We ran r2SCAN+D3(BJ) on C<sub>10</sub>H<sub>4</sub>Cl<sub>4</sub>N<sub>2</sub>O<sub>2</sub> (C2/c, monoclinic) (P = 4.5 GPa) and found that its theoretical minimum direct energy gap is 2.761 eV.
We ran HSE06@PBE on Al<sub>2</sub>SeS (P-3m1, trigonal) and found that its theoretical minimum direct energy gap is 3.139 eV.
We ran HSE06 on Pb5SnZnSe7 (R3m) and found that its theoretical minimum direct energy gap is 0.882 eV.
We ran SG4 on stannite Cu<sub>2</sub>HgGeS<sub>4</sub> (+1% (100) biaxial strain) (remark: doubtful: the gap is so narrow that the bands may be crossed or inverted) and found that its theoretical minimum direct energy gap is 0.040 eV. When unstrained Cu2HgGeS4 (high-temperature orthorhombic, Pmn21) is measured, the band gap is 1.6 eV.
When C<sub>2</sub>N<sub>2</sub>Se (Pbca, orthorhombic) (at the lattice parameters of C<sub>2</sub>N<sub>2</sub>S) is calculated with r2SCAN0, the theoretical minimum direct energy gap is 5.502 eV.
When PbSnO<sub>3</sub> (R-3, rhombohedral) is calculated with HSE06 (remark: doubtful: it relaxed to a cell whose proportions differ from the given one's by over 8%), the theoretical minimum direct energy gap is 4.497 eV. As measured, PbSnO3 (Fd-3m) has a band gap of 2.8 eV (powder, UV-vis diffuse reflectance).
We ran HSE06 on a two-dimensional crystal of InSiTe<sub>3</sub> (biaxial strain ε<sub>∥</sub> = +1.5%) and found that its theoretical minimum direct energy gap is 1.531 eV, its hole effective mass (harmonic mean over directions) is 0.362 m_e, its strain energy is 4.175 meV per atom and its average in-plane stress (tensile positive) is 1.032 N/m.
When In<sub>4</sub>Al<sub>3</sub>P<sub>5</sub>As<sub>2</sub> (R3m, rhombohedral) (+1% strain applied along the [11-20] axis) is calculated with HSE06, the theoretical minimum direct energy gap is 1.700 eV, the strain energy is 0.777 meV per atom and the stress along the uniaxial loading direction (positive for tension) is 1.037 GPa.
When Na<sub>2</sub>LiCa<sub>6</sub>N<sub>3</sub>Se<sub>3</sub> (C2/m, monoclinic) (+1.5% (100) biaxial strain) is calculated with mBEEF, the theoretical minimum direct energy gap is 1.358 eV.
We ran vdW-DF-cx on CaGeTe<sub>2</sub> (P4/mmm, tetragonal) (remark: doubtful) and found that its theoretical minimum direct energy gap is 0.771 eV.
When Ag<sub>2</sub>MgCl<sub>2</sub>I<sub>2</sub> (I4/mmm, tetragonal) (P = 1.5 GPa) is calculated with DD-r2SCANH, the theoretical minimum direct energy gap is 4.000 eV.
When ZrTiS4 (P2/m) (+3% biaxial strain in the (100) plane) is calculated with HSE06+D3, the theoretical minimum direct energy gap is 1.421 eV, the strain energy is 18.09 meV per atom and the average in-plane stress (tensile positive) is 4.581 GPa.